1. Pt3Te2SSe3, 2D sheet: PBEsol heat of formation -0.34 eV atom⁻¹
2. W3MoGe2Si6 (Imm2): PW91 (remark: doubtful: it includes the strain energy of another functional's geometry) heat of formation -0.21 eV atom⁻¹
3. rhombohedral GeSb2SeTe3 (R3m, no. 160), 2D sheet, 1-layer slab: rev-vdW-DF2 heat of formation -0.10 eV atom⁻¹
4. monoclinic Co5Cu intermetallic (Cm, no. 8): rSCAN (remark: doubtful: it includes the strain energy of another functional's geometry) heat of formation 0.07 eV atom⁻¹
5. trigonal ordered In0.5Ga0.5Se (P3m1, no. 156): PBEsol+D3 (remark: doubtful: it includes the strain energy of another functional's geometry) heat of formation -0.51 eV atom⁻¹
6. D022-Ga3Ti: SevenNet-l3i5 (machine-learned potential) heat of formation -0.39 eV atom⁻¹
7. monoclinic AgSbS3 (C2/m, no. 12): r²SCAN heat of formation -0.08 eV atom⁻¹
8. tetragonal ferrous sulfide (P4/nmm, no. 129): rev-vdW-DF2 heat of formation -0.62 eV atom⁻¹ [experiment: FeS (α, P-62c): formation enthalpy = -95.06 kJ/mol (298.15 K)]
9. monoclinic Ge2BiSbTe5 (Cm, no. 8): PBE (remark: doubtful: it includes the strain energy of another functional's geometry) heat of formation -0.06 eV atom⁻¹
10. monoclinic scandium indium gallium nitride (Sc3InGa2N6) (Cm, no. 8): PBEsol heat of formation -1.01 eV atom⁻¹
11. Sc2Te3 (R-3m), sheet, 1 layer: PBE+D2 (remark: doubtful: it includes the strain energy of another functional's geometry) heat of formation -1.09 eV atom⁻¹
12. zinc-blende cadmium(II) sulfide: PET-OMAD-S (machine-learned potential) heat of formation -0.63 eV atom⁻¹ [experiment: formation enthalpy = -148 kJ/mol, or -0.765 eV per atom (give or take 0.022, at 298 K, by oxide melt solution calorimetry)]
13. 2H-calcium digermanide: PBE+D3(BJ) (remark: doubtful: it includes the strain energy of another functional's geometry) heat of formation -0.54 eV atom⁻¹
14. monoclinic niobium tungsten molybdenum sulfide (NbWMoS6) (Cm, no. 8), 2D sheet, 1-layer slab: PET-OMat-S (machine-learned potential) (remark: doubtful: it includes the strain energy of another functional's geometry) heat of formation -0.93 eV atom⁻¹
15. monoclinic Zr7HfC3N5 (Cm, no. 8): r2SCAN+rVV10 (remark: doubtful: it includes the strain energy of another functional's geometry) heat of formation -1.75 eV atom⁻¹
16. tetragonal strontium calcium rhenium sulfide (Sr2CaReS6) (I4/m, no. 87): r²SCAN (remark: doubtful: it includes the strain energy of another functional's geometry) heat of formation -1.36 eV atom⁻¹